Simulation summary

Crystal & Space group & Case & Theory & Remark & K0 [GPa] & experiment \\
\hline
CoP3 skutterudite & - & - & r²SCANh & - & 161 & bulk modulus 152 GPa (skutterudite) \\
magnesite (MgCO3) & - & - & r²SCAN+D3, Reuss's bound, as under hydrostatic pressure & - & 116 & bulk modulus 114 GPa (magnesite) \\
Cr & Im-3m & - & DFT (PBEsol) & - & 284 & bulk modulus 160 GPa (bcc) \\
Ni3Si & Pm-3m & - & PBE0 & - & 238 & - \\
K2Ca(CO3)2 & R-3m & on the r2SCAN structure & AFQMC, under hydrostatic pressure & in a supercell of 11 atoms, carried to the infinite crystal by the RPA & 54 & bulk modulus 48.8 GPa (single crystal, 298 K, single-crystal synchrotron XRD in helium to 6 GPa) \\
half-Heusler CoZrSb & - & - & DFT (PBE) & - & 136 & bulk modulus 135 GPa \\
rock-salt RbI & No. 225 & - & revPBE & - & 7 & bulk modulus 10.6 GPa (300 K) \\
monazite NdPO4 & - & - & BEEF-vdW & - & 108 & bulk modulus 127 GPa (polycrystal) \\